Simulation summary

| crystal | space group | system | theory | remark | result | experiment |
|---|---|---|---|---|---|---|
| ordered Ga0.5Sc0.5BN2 | #119 | - | GGA-PBEsol | - | mean atomic volume 10 Å^3/atom | - |
| LaScAl2O6 | P-3m1 | - | QSGW | - | calculated Eg^dir 6.933 eV; median energy of optical transitions 12.90 eV | - |
| Ge6S3Se2Te | Cm | +2.4% biaxial strain in the (001) plane, other dimensions held | GGA-PBEsol | - | calculated energy band gap 0.3 eV | - |
| C5H5NO3S | #14 | under 1.5 GPa | HSE06+D3 | - | calculated energy band gap 4.3 eV | - |
| Sr2CaRuO6 | #87 | -0.8% biaxial strain parallel to (001) | LDA | - | mean atomic volume 13 Å^3/atom | - |
| Nb2Te9 | C2/c | - | HSE06+D3(BJ) | - | calculated Eg^dir 0.940 eV | - |
| WPtS3Se | #6 | - | r2SCAN+rVV10 | - | mean atomic volume 20 Å^3/atom | - |
| Ta5Re3 | P4/mmm | - | HSE | - | mean atomic volume 17 Å^3/atom | - |
| antiperovskite Co4N | - | under 4 GPa | WC | - | magnetic moment per atom 1.2 μB per atom | - |
| CuHg2GaSe4 | #8 | using the CuHg2InSe4 cell parameters | r²SCAN | - | mean nearest-neighbor separation 2.505 Å; mean distance between the gallium site and the 4 closest atoms 2.525 Å | - |
| CdZn4S2Se3 | I-4m2 | - | GGA-PBEsol | - | elastic-constant Debye temperature TD 272.8 K | - |
| Hf3SnO8 | Cmmm | - | HSE | doubtful: it includes the strain energy of another functional's geometry | E_f -3.0 eV per atom | - |
| Cs2HgSe2 | #12 | (001) plane strained biaxially by +2.4%, remaining dimensions unchanged | GGA-PBEsol | - | calculated Eg^dir 1.632 eV | Cs2HgSe2 (Pbam): optical gap 3.0 eV (at an unstated temperature, by diffuse reflectance, on a powder) |
| Ti2TaMo5 | #123 | - | MACE-MPA-0 (machine-learned potential) | - | S-wave velocity of the polycrystalline material 2.506 km s⁻¹; elastic-constant Debye temperature TD 332.8 K | - |
| ordered Cu2PBr0.5Cl0.5 | #82 | - | PBEsol+D3(BJ) | - | N(E) within ~0.2 eV of EF 0.426 states/eV per atom | - |
| Heusler Co2MnGa | - | - | WC | - | N(E) within ~0.2 eV of EF 0.551 states/eV per atom; Fermi velocity averaged over the Fermi surface 1.913 10⁵ m/s; spin polarization P close to the Fermi level 76.88 %; highest spin magnetic moment among all atomic sites 2.597 Bohr magnetons | ordered moment 3 μB (L21, for Mn) |
| ordered Ti0.25Zr0.75S1.5Se0.5 | #166 | - | GGA-PBEsol | - | spectral reflectance at 589 nm 44.52 %; refractive index at a wavelength of 589 nm 2.585; imaginary part of the refractive index at 589 nm 2.405; refractive index at a wavelength of 193 nm 1.671; imaginary part of the refractive index at 193 nm 1.741 | - |
| ordered Mg0.5Hg0.25Zn0.25S | #8 | - | LDA | - | absorption edge at α = 10 μm⁻¹ 2.743 eV; spectral reflectance at 589 nm 22.14 %; refractive index at a wavelength of 589 nm 2.743; imaginary part of the refractive index at 589 nm 0.284; refractive index at a wavelength of 193 nm 2.206; imaginary part of the refractive index at 193 nm 1.716 | - |
| LaY3Ag4O4 | #107 | +2% biaxial strain parallel to (100) | optPBE-vdW | - | N(E) within ~0.4 eV of EF 0.239 states/eV per atom | - |
| CaAg6Sn2 | #123 | - | GGA-PBEsol | - | E_f -0.2 eV per atom | - |
| ordered Sn2PbS0.5Te2.5 | #156 | ε_[11-20] = -1.5%, uniaxial | mBEEF | - | calculated Eg^dir 0.430 eV | - |
| Fe2Ni3Cu | #123 | +1.5% biaxial strain parallel to (110) | OFR2 | - | magnetic moment per atom 1.1 μB per atom | - |
| Ag5Cu3 | #107 | - | LDA (VWN) | - | calculated energy band gap 0.0 eV | - |
| ordered Zn0.2Hg0.8Se0.4Te0.6 | #119 | +1% biaxial strain parallel to (001) | r²SCAN | - | lattice strain perpendicular to the (001) planes -1.380 % | - |
| LaW2Si2C | #123 | - | r²SCAN | - | N(E) within ~0.2 eV of EF 0.368 states/eV per atom | - |
| BaSrPt2O6 | P3m1 | - | GGA-PBEsol | - | mean atomic volume 15 Å^3/atom | - |
| Cd3In | #221 | (001) plane strained biaxially by +2.4%, remaining dimensions unchanged | r2SCAN-L | - | N(E) within ~0.2 eV of EF 0.389 states/eV per atom; Fermi velocity averaged over the Fermi surface 12.97 10⁵ m/s; strain energy per atom 7.049 meV atom⁻¹; avg. in-plane stress (+ = tension) 2.167 GPa | - |
| Na2CuSbS4 | #38 | (001) plane strained biaxially by +3%, remaining dimensions unchanged | vdW-DF2 | doubtful | N(E) within ~0.2 eV of EF 0.769 states/eV per atom | - |
| MgAg2ZrSe4 | #82 | - | M06-SX | - | average electron effective mass 0.65 m_e | - |
| Mo17O47 | #10 | - | GGA-PBEsol | - | mass density 4.651 g/cm^3; mean nearest-neighbor separation 1.864 Å; cell parameter a 12.29 Å; lattice parameter b 3.773 Å; cell parameter along the c axis 18.80 Å; angle β between the conventional lattice vectors a and c 102.6 degrees | - |
| MnB2 | #191 | - | MACE-MPA-0 (machine-learned potential) | not the ground state; without LO-TO splitting | highest-frequency Γ mode without LO–TO splitting 869 1/cm | - |
| Ta2Re4Mo | #12 | - | r2SCAN+SOC | - | N(E) within ~0.2 eV of EF 0.667 states/eV per atom | - |